Simulation summary

Formula & Symmetry & measured & Functional & Remark & E$_{f}$ [eV atom⁻¹] \\
\hline
KLaTe$_{2}$ & R$\bar{3}$m & - & SCAN & doubtful: it includes the strain energy of another functional's geometry & -1.7 \\
Cu2ZnPbSe4 & I-42m & - & r²SCAN & - & -0.4 \\
Mg$_{4}$Ta$_{2}$O$_{9}$ & P6$_{3}$/m & - & SevenNet-l3i5 (machine-learned potential) & - & -2.8 \\
Al$_{6}$P$_{3}$AsSb$_{2}$ & P3m1 & - & mBEEF & - & -0.5 \\
HgBe2S2Te & P3m1 & - & HSE06 & - & -0.5 \\
CuAsS & Pmn2$_{1}$ & CuAsS (Pnma): formation enthalpy -64.11 kJ/mol (298 K, EMF with Cu+ solid electrolyte) & r²SCAN & - & -0.1 \\
HfZrAl2 & Amm2 & - & PBEsol & - & -0.4 \\
La$_{2}$AgF$_{8}$ & C2/m & - & r²SCAN & - & -3.5 \\
Ca2Mg3Al & R-3m & - & AM05 & - & -0.1 \\
CdSnAsSb & R3m & - & HSE06 & doubtful: it includes the strain energy of another functional's geometry & -0.1 \\
ordered Cs$_{0.5}$Na$_{0.5}$MgSb$_{0.25}$As$_{0.75}$ & I4mm & - & optPBE-vdW & - & -0.7 \\
ordered Ba$_{0.5}$Ca$_{0.5}$ZnGe & P$\bar{3}$m1 & - & BEEF-vdW & - & -0.5 \\